Calculated properties

## zinc-blende Si0.5Ge0.5 (space group F-43m), (110) in-plane biaxial strain of +0.8%
PET-MAD-S 1.6 (machine-learned potential) results
remark: without LO-TO splitting
highest zone-center phonon: 408 cm-1
experiment: Si0.5Ge0.5 (diamond-type random alloy, Fd-3m): highest zone-centre phonon 490 cm⁻¹ (film, 300 K, Raman scattering)

## TiNbN2 (space group P-6m2), P = 4 GPa
r²SCAN results
remark: without LO-TO splitting
highest zone-center phonon: 688 cm-1

## rock-salt indium nitride (space group Fm-3m)
SevenNet-l3i5 (machine-learned potential) results
remark: without LO-TO splitting
highest zone-center phonon: 263 cm-1
experiment: InN (F-43m): highest zone-centre phonon 457 cm⁻¹ (film, Raman scattering)

## SnC5Si2 (space group P3m1)
GGA-PBE results
remark: without LO-TO splitting
highest zone-center phonon: 967 cm-1